DFT results

Task: estimate the r2SCANh result for Mg$_{31}$NbC$_{48}$ (Cm).
Answer: theoretical band-gap energy 1.17 eV

Q: What does DFT (r2SCAN) give for Ca$_{16}$MnSi$_{7}$O$_{32}$ (P1)?
A: The bulk modulus B$_{0}$ is 107 GPa.

Task: estimate the DFT (r2SCAN) result for Li$_{2}$GeO$_{3}$ (Cmc2$_{1}$).
Answer: cell volume per atom 10.6 Å^3/atom
Measurements on Li2GeO3 (Cmc21) find a volume of 10.66 Å³/atom (diffraction).

Q: What does DFT (r2SCAN) give for a (111)-oriented surface of Co$_{16}$PtSi$_{15}$ (Fm$\bar{3}$m)?
A: The surface energy σ is 1.48 J/m2.